DFT results

Ti2CoCu (Fm-3m) / r²SCAN, quasi-harmonic to first order / mean linear thermal expansion at 300 K by r2SCAN 8.7 10⁻⁶/K / mean linear thermal expansion from 300 to 1000 K by r2SCAN 9.0 10⁻⁶/K / mean Grüneisen parameter at 300 K by r2SCAN 1.34 / thermal pressure coefficient at 300 K by r2SCAN 3.78 MPa/K
tetragonal Ni₄ScAs₂ (P4₂/mnm) / DFT-r2SCAN / net magnetic moment 0.00 μB per atom
(331)-oriented cubic IrSr₂ surface (Fm3̄m) / DFT-r2SCAN / work function 2.58 eV
Cs2LuGaO4 (P1) / r²SCANh / computed least direct gap 3.95 eV / density 5.62 g/cm³ / energy above competing phases 38 meV/atom
trigonal Hf₃Te₅S (P3m1) / DFT-r2SCAN / density 7.22 g/cm³ / energy above competing phases 18 meV/atom / cohesive energy 4.84 eV/atom / states at Fermi level 0.13 per eV per atom
hexagonal VHf₃B₈ (P6/mmm) / DFT (LDA) / computed band gap 0.00 eV
(112̄3)-oriented rhombohedral PtMgO₃ surface (R3c) / DFT-r2SCAN (remark: may be polar) / surface energy 2.02 J/m²
rhombohedral Hf₄NH₅ (R3m) / HSE06, intrinsic part, bands filled at 300 K / spin Hall conductivity in HSE06 -895 ħ/e S/cm / spin Hall conductivity in HSE06 with the spin along its own flow 91 ħ/e S/cm
YbTe (P63/mmc) / DFT-r2SCAN / volume 31.5 Å³ per atom [observed: YbTe (Fm-3m): volume 32.25 Å³/atom (diffraction)]
Mo2Tc (I4/mmm) / r²SCAN, from the Fermi surface / mean plasma frequency 8.45 eV
orthorhombic Cu₂RaO₄ (Cmmm) / DFT-HSE06 / computed band gap 2.74 eV
orthorhombic Cu₃BiS₄ (Pmn2₁) / G₀W₀@r²SCAN / lifetime of electrons at 2 eV by G0W0 9.0 fs / inelastic mean free path of electrons at 2 eV by G0W0 1.6 nm / inelastic mean free path of electrons at 5 eV by G0W0 0.9 nm / lifetime of holes at 2 eV by G0W0 1.5 fs / inelastic mean free path of holes at 2 eV by G0W0 0.1 nm
trigonal V₄Ta₂O₉ (P3̄c1) / HSE06, on the structure from r²SCAN+U / electronic permittivity 6.72
cubic Sn₄S₅ (P2₁3) / r²SCAN+rVV10 / density 4.32 g/cm³ / energy above competing phases 104 meV/atom / cohesive energy 3.67 eV/atom
CaB₂O₄(I) / r²SCAN+rVV10 / bulk modulus 88 GPa
(110)-oriented monoclinic Ta₆O surface (C2/m) / DFT-r2SCAN / surface energy 2.77 J/m²
monoclinic Pb₃Tl₂O₄ (C2/c) / DFT-r2SCAN / volume 25.4 Å³ per atom
Sc3SeS2 (P-3m1) / isotropic Eliashberg theory in r²SCAN / superconducting temperature by isotropic Eliashberg theory 7.0 K
tetragonal SnInAuTe₄ (I4̄), temperature: 900, bands: hse06, carriers: electrons, doping: 19 / strained cells' stresses (r²SCAN) / longitudinal modulus, as AMSET was given it 49 GPa
orthorhombic SnGa₂ZnIr₂RuGe (Pnn2) / DFT-r2SCAN / bulk modulus 155 GPa
orthorhombic CdSr₄Si₇ (Fmm2) / DFT-r2SCAN / shear modulus 34 GPa / Young's modulus 85 GPa
rhombohedral NbMgO₃ (R3c) / r²SCAN, for the best-conducting or the mean polarisation (remark: above a zero of ε1 at 0.27 eV that is too damped to count) / energy of the lowest plasmon for the best-conducting or the mean polarisation 1.98 eV
La4GeI5 (C2/m) / r²SCAN+rVV10, from the optical spectrum / plasma energy of the free electrons 1.82 eV
orthorhombic Al₃Mo₂B₂ (Cmmm), spin-orbit: if heavy / DFT-r2SCAN / resistivity at 300 K of a square wire 8 nm wide in r2SCAN, with any correction for spin-orbit coupling 21.1 μΩ cm